DFT results

We ran r²SCAN+D3(BJ) on ZrBi₂Au₂O₄Se₂ (space group I4/mmm, tetragonal) and found that its formation energy from the elements is -1.4 eV per atom.

When WTiN (space group P4/nmm, tetragonal) is calculated with RPA@PBEsol (remark: doubtful: it includes the strain energy of another functional's geometry), the formation energy from the elements is -1.0 eV per atom.

We ran HSE06 on Tl2CdZnF6 (space group Fm-3m) and found that its formation energy from the elements is -2.2 eV per atom.

We ran mBEEF on PbSr₃S₄ (space group P4/mmm, tetragonal) and found that its formation energy from the elements is -2.0 eV per atom.

We ran r²SCAN on Cu₃AgRh₂ (space group P4/mmm, tetragonal) and found that its electronic DOS in a window of about ±0.2 eV centered on the Fermi energy is 0.810 states/eV per atom, its spin polarization P close to the Fermi level is -47.25 %, its Voigt–Reuss–Hill shear modulus is 51.18 GPa, its Hill-averaged Young's modulus is 139.7 GPa, its C11 is 242.9 GPa and its C12 is 124.3 GPa.

When Nb4Co4SiGe3 (space group P-43m) is calculated with r²SCAN, the calculated VBM–CBM gap is 1.2 eV.

We ran PET-OMat-S+D3(BJ) (machine-learned potential) on Mg₂Cd₅STe₆ (space group Cm, monoclinic) (remark: without LO-TO splitting) and found that its highest optical phonon frequency at Γ is 337 cm⁻¹.

When Mn₂NiFeO₆ (space group R3, rhombohedral) (keeping the FeNiTi₂O₆ lattice) is calculated with r²SCAN, the average nearest-neighbor distance ⟨d_NN⟩ is 1.965 Å and the average Mn-site bond length (6 nearest neighbors) is 1.950 Å.

When Al₂MgSe₄ (space group P-42m, tetragonal) (P222 ordering) is calculated with HSE06, the lattice parameter c is 5.454 Å, the ρ is 3.700 g/cm^3 and the average nearest-neighbor distance ⟨d_NN⟩ is 2.431 Å.

When ordered MgS₀.₂₅Se₀.₇₅ (space group Pmm2, orthorhombic) is calculated with GLLB-SC, the calculated VBM–CBM gap is 5.0 eV.

When InGa6N4As3 (space group R3m) is calculated with HSE06, the electronic DOS in a window of about ±0.4 eV centered on the Fermi energy is 0.070 states/eV per atom.

When MgGeO₃ (space group P4mm, tetragonal) is calculated with r²SCAN+D3(BJ), the formation energy from the elements is -2.1 eV per atom. As measured, MgGeO3 (phase not stated) has a formation enthalpy of -1208.3 kJ/mol (298 K).

We ran HSE06 on Ni₃Pd₂PtMnFe (space group Pm, monoclinic) (at 3 gigapascals) (remark: doubtful: the cell isn't fully relaxed) and found that its net magnetic moment μ is 1.4 μB per atom.

When V₂MgO₄ (space group R3m, rhombohedral) is calculated with LDA (remark: not the ground state), the electronic DOS in a window of about ±0.4 eV centered on the Fermi energy is 0.581 states/eV per atom, the spin polarization P close to the Fermi level is 71.36 % and the highest spin magnetic moment among all atomic sites is 1.893 μ_B. In experiments on V2MgO4 (tetragonally distorted spinel, I-4m2), the ordered moment is 0.47 μB (for V, neutron diffraction).

We ran GW (G₀W₀@HSE06) on ScSH (space group P-6m2) and found that its calculated smallest valence-to-conduction band gap at the same k-point is 2.290 eV.

We ran MACE-MPA-0 (machine-learned potential) on RhMoNb₆ (space group Pmmm, orthorhombic) and found that its V/N is 17 Å³ per atom.

We ran r²SCAN on WTa₂HfO₁₀ (space group P4, tetragonal) (at 10 gigapascals) and found that its median ħω of optical transitions is 7.914 eV.

We ran r²SCAN on β-Zn₂P₂O₇ and found that its V/N is 11 Å³ per atom. In experiments on Zn2P2O7 (C2/c), the volume is 10.96 Å³/atom (diffraction).

We ran PBEsol on Li3CuF6 (space group R3) (remark: doubtful: the cells may be in different spin or electronic states, so their differences needn't come from the stated change) and found that its formation energy from the elements is -2.4 eV per atom.

We ran LDA on AuSi4Sb2 (space group C2/m) (-1% biaxial strain in the (001) plane) and found that its V/N is 20 Å³ per atom.

We ran MACE-MPA-0 (machine-learned potential) on ordered Ba₀.₅Sr₀.₅SbO₃ (space group Cm, monoclinic) (remark: without LO-TO splitting) and found that its highest optical phonon frequency at Γ is 602 cm⁻¹.

When ScTiO₃ (space group Pm-3m, cubic) is calculated with r²SCAN, the V/N is 11 Å³ per atom.

We ran r²SCAN on Y₄O₃ (space group I4/mmm, tetragonal) and found that its unit-cell edge length a is 4.770 Å, its lattice parameter c is 10.08 Å, its ρ is 5.843 g/cm^3 and its average nearest-neighbor distance ⟨d_NN⟩ is 2.387 Å.

When ZnNi₉Sb₂ (space group P4/mmm, tetragonal) is calculated with PBEsol, the V/N is 12 Å³ per atom.

We ran r²SCAN on ordered YSc₀.₅Al₀.₅N₂ (space group I-4m2, tetragonal) and found that its median ħω of optical transitions is 5.632 eV.

We ran HSE06 on Pb₃NiBa (space group I4mm, tetragonal) (keeping the BaPdPb₃ lattice) and found that its calculated VBM–CBM gap is 0.0 eV.

We ran PBEsol on PtCo₃Y₄ (space group P4/mmm, tetragonal) and found that its ρ is 8.122 g/cm^3, its average nearest-neighbor distance ⟨d_NN⟩ is 2.880 Å, its unit-cell edge length a is 4.716 Å, its lattice parameter c is 6.686 Å and its average Co-site bond length (8 nearest neighbors) is 2.884 Å.

When V6AlGa (space group Amm2) is calculated with LAK (remark: doubtful: it includes the strain energy of another functional's geometry), the formation energy from the elements is -0.2 eV per atom.

When AsAl4B3N8 (space group P3m1) is calculated with HSE06+D3(BJ), the calculated VBM–CBM gap is 1.6 eV.

We ran PBEsol on Al₃Ni₄MgCa₂ (space group P-4m2, tetragonal) (keeping the Ca₂MgPt₄Al₃ lattice) and found that its electronic DOS in a window of about ±0.2 eV centered on the Fermi energy is 0.646 states/eV per atom.

We ran HSE06 on TiCsSe₂ (space group C2/c, monoclinic) and found that its unit-cell edge length a is 7.943 Å, its unit cell dimension b is 13.04 Å, its lattice parameter c is 6.086 Å, its ρ is 3.854 g/cm^3, its average nearest-neighbor distance ⟨d_NN⟩ is 2.798 Å and its β angle of the conventional unit cell is 112.2 °.

When C7H5P (space group Pc) is calculated with HSE06+D3, the ρ is 1.235 g/cm^3, the average nearest-neighbor distance ⟨d_NN⟩ is 1.163 Å, the unit-cell edge length a is 4.029 Å, the unit cell dimension b is 5.758 Å, the lattice parameter c is 14.00 Å and the β angle of the conventional unit cell is 95.73 °.